Computed values

formula, symmetry, system, experimental value, theory, remark, result
Pd6Ga8Al, R-3, -, -, DFT-LDA, -, "near-Fermi-level density of states (DOS, window half-width ≈ 0.4 eV) 0.254 states/eV per atom"
Sn5Ge7Si4, P3m1, "Pb substituting for Sn (next to 3 Si and 1 Sn), 1 in 15", -, PET-OMat-S (machine-learned potential), -, substitution energy 0.59 eV
PdGaO2, R-3m, -, -, hybrid DFT (HSE06), doubtful: it includes the strain energy of another functional's geometry, formation energy from the elements -1.36 eV/atom
rhombohedral bismuth ferrite, -, "chlorine atom occupying an oxygen lattice site, 1 in 18", -, DFT (r2SCAN), doubtful: it includes the strain energy of another functional's geometry, substitution energy 2.40 eV
K2LaReN4, I-4, -, -, MS-B86bl, -, directionally averaged hole effective mass (harmonic mean) 2.505 mₑ
Y2RuCo, -, "(110)-oriented film, about 7 Å thick, with Pt for the outermost Co", -, hybrid DFT (HSE06), -, "near-Fermi-level density of states (DOS, window half-width ≈ 0.2 eV) 0.443 states/eV per atom; max. atomic spin moment ms 1.750 μ_B"
ruthenium diboride, Pmmn, -, volume = 8.97 Å³/atom (diffraction), MACE-MPA-0 (machine-learned potential), -, V/N 8.9 Å³/atom
Sc4Au3Sn, R-3m, -, -, PET-MAD-S 1.6 (machine-learned potential), -, Hill shear modulus 27.22 GPa; polycrystalline Young's modulus (Hill) 74.12 GPa; C11 135.6 GPa; C12 77.66 GPa; C13 61.59 GPa; C33 131.0 GPa
TaWSSe3, P-6m2, "neutral selenium monovacancy (site 3 of 3), 36-atom cell, from the pure elements", -, rVV10, -, E_form 3.09 eV
BaMg2P2O8, P-3, -, -, HISS, -, calculated lowest direct band-gap energy E_dir 7.583 eV
Sr3Au2Sn2, C2/m, "neutral tin monovacancy, 28-atom cell", -, DFT (PBEsol), -, "near-Fermi-level density of states (DOS, window half-width ≈ 0.4 eV) 0.527 states/eV per atom"
Ru4Zn23In, Cmmm, -, -, hybrid DFT (HSE06), -, "near-Fermi-level density of states (DOS, window half-width ≈ 0.4 eV) 0.297 states/eV per atom"